Formula & Space group & Case & Method & Cell volume per atom [Å³ per atom] & lab value \\
\hline
tetragonal ordered W$_{0.5}$Mo$_{0.5}$O$_{3}$ & P4/mmm & pressure: 12 GPa & PET-OMAD-S (machine-learned potential) & 13.1 & - \\
tetragonal SnAl$_{2}$BaO$_{6}$ & P4/mmm & pressure: 12 GPa & rigid-ion Morse (force field) & 10.2 & - \\
Co2Si-type dinickel germanide & - & biaxially strained by -1% in the (100) plane & WC & 11.6 & - \\
trigonal ordered W$_{0.5}$Mo$_{0.5}$N & P$\bar{3}$m1 & ε_[0001] = -1.5%, uniaxial & PET-OMat-S (machine-learned potential) & 10.1 & - \\
IrPt & Cmmm & - & DFT-r2SCAN & 15.1 & - \\
rhombohedral NiVF & R3m & biaxially strained by -0.75% in the (0001) plane & DFT-PBEsol & 10.7 & - \\
hexagonal silicon carbide (SiC) & P$\bar{6}$m2 & - & vdW-DF-cx & 13.5 & SiC (R3m): volume = 10.33 Å³/atom (diffraction) \\
Pb3ZrTi2O9 & Pmm2 & +1% biaxial strain in the (001) plane & DFT-r2SCAN & 13.6 & - \\
hexagonal boron phosphide (BP) & P6$_{3}$/mmc & - & GFN1-xTB (tight binding) & 15.7 & BP (F-43m): volume = 11.77 Å³/atom (diffraction) \\
tetragonal Ni$_{9}$PtFeMn & P4mm & biaxially strained by +2% in the (110) plane & SevenNet-0 (machine-learned potential) & 11.7 & - \\
rhombohedral antimony & R$\bar{3}$m & pressure: 4 GPa & DFT-PBE & 28.9 & Sb (R-3m) at ambient pressure: volume = 29.96 Å³/atom (4 K, diffraction) \\
trigonal MgCu$_{2}$SiSe$_{4}$ & P$\bar{3}$m1 & - & MACE-MPA-0 (machine-learned potential) & 23.8 & MgCu2SiSe4 (Pmn21): volume = 21.98 Å³/atom (293 K, diffraction) \\
hexagonal GaBNAs & P$\bar{6}$m2 & - & PET-MAD-S 1.6+D3(BJ) (machine-learned potential) & 17.1 & - \\
rhombohedral ordered InTe$_{0.5}$S$_{0.5}$ & R$\bar{3}$m & pressure: 1 GPa & PET-OMat-S (machine-learned potential) & 26.4 & - \\
cubic nickel disilicide (NiSi$_{2}$) & Fm$\bar{3}$m & ε_[111] = -2%, uniaxial & PET-OMAD-S (machine-learned potential) & 13.0 & unstrained NiSi2 (Fm-3m): volume = 13.17 Å³/atom (diffraction) \\
Pt5PdGe2Si & Amm2 & at 3 GPa & DFT-r2SCAN & 14.9 & - \\